Computed values

We ran DFT-r2SCAN on ZnGa2SSe3 (P1) and found that its m_e* is 0.18 m₀.
When Ga4AlBAs6 (P3m1) is calculated with r2SCAN0, the calculated band gap is 1.45 eV.
We ran DFT-HSE06 on ScAgGa (P-6m2) (under uniaxial strain of +1.5% in the [1-100] direction) (remark: without LO-TO splitting) and found that its highest-frequency Γ mode without LO–TO splitting is 210 cm⁻¹.
We ran DFT-PBEsol on TiWCu2Ge4 (P4mm) and found that its minimum optical phonon frequency ω_min at the Γ point (imaginary modes negative) is 88.80 cm⁻¹.
When stannite Cu2CdSnSe4 ((100) biaxial strain, ε = -2.4%) is calculated with DFT-PBEsol, the cell volume per atom is 23.6 Å^3/atom. Experimentally, unstrained Cu2CdSnSe4 (I-42m) has a volume of 24.26 Å³/atom (diffraction).
When Th2NAsO (P3m1) is calculated with SCAN+rVV10, the cell volume per atom is 19.7 Å^3/atom.
When RbLi2OCl (P4/mmm) is calculated with PBEsol+D3(BJ), the cell volume per atom is 18.5 Å^3/atom.
When Zn3GaAlS6 (R3m) is calculated with DFT-PBEsol, the minimum optical phonon frequency ω_min at the Γ point (imaginary modes negative) is 40.18 cm⁻¹.
We ran PET-OMat-S (machine-learned potential) on Cs2Au2TeSe5 (C2) and found that its enthalpy of formation is -0.51 eV atom⁻¹.
When Ba6Sr2CaZn3 (Cmm2) is calculated with BEEF-vdW, the DOS within ~0.4 eV of E_F is 1.244 states/eV per atom and the formation energy referenced to the P4mm phases of Ba2SrZn and Ba2CaZn is 1.420 meV atom⁻¹.
When HgCd2ZnTe4 (I-4) is calculated with PET-MAD-S 1.6 (machine-learned potential), the minimum optical phonon frequency ω_min at the Γ point (imaginary modes negative) is 34.64 cm⁻¹, the orientation-averaged phonon thermal conductivity at room temperature is 1.937 W m-1 K-1, the lattice thermal conductivity perpendicular to the c axis at room temperature is 2.038 W m-1 K-1, the c-axis lattice thermal conductivity at room temperature is 1.733 W m-1 K-1 and the average lattice thermal conductivity of the isotopically pure crystal at room temperature is 1.947 W m-1 K-1.
We ran non-SCC DFTB (tight binding) on pyrite-type SiO2 (at 6 gigapascals) and found that its cell volume per atom is 6.9 Å^3/atom. As measured, SiO2 (P3221) at ambient pressure has a volume of 12.56 Å³/atom (298 K, diffraction).
We ran LC-ωPBE on TlAlMo2O8 (P-3m1) (at the lattice parameters of CsAlMo2O8) and found that its calculated band gap is 11.18 eV.
When Cd5ZnSe4Te2 (P3m1) is calculated with SCAN0, the calculated band gap is 1.66 eV.
We ran DFT-PBEsol on YLu3C2F4 (Cm) (remark: doubtful) and found that its relative permittivity ε_r (electronic contribution, averaged over directions) is 6.492 and its isotropically averaged refractive index n(λ → ∞) is 2.548.
We ran DFT-PBEsol on La3Sc2P4As (Immm) and found that its bulk modulus K is 80 GPa.